## Sr3V2O8 (space group R-3m)
vdW-DF2 results
V/N: 15.2 Å³/atom
observed: volume = 14.10 Å³/atom (diffraction)

## GaNa2LuS4 (space group #82)
DFT (PBEsol) results
V/N: 25.4 Å³/atom

## TiZrCa2N4 (space group #99)
vdW-DF-cx results
V/N: 14.5 Å³/atom

## MoVNbO8 (space group #8)
DFT (r2SCAN) results
V/N: 13.5 Å³/atom

## CrCu2Pd (space group P4/mmm)
DFT (r2SCAN) results
V/N: 13.3 Å³/atom

## thortveitite (Sc2Si2O7) (space group #12), +1.5% biaxial strain in the (100) plane
DFT-LDA results
V/N: 11.4 Å³/atom
observed: unstrained Sc2Si2O7 (C2/m): volume = 11.47 Å³/atom (diffraction)

## WPtAg (space group P4/nmm)
DFT (PBEsol) results
V/N: 15.7 Å³/atom

## SnGe7C2 (space group I-4m2), +2% biaxial strain in the (100) plane
GFN1-xTB (tight binding) results
V/N: 20.3 Å³/atom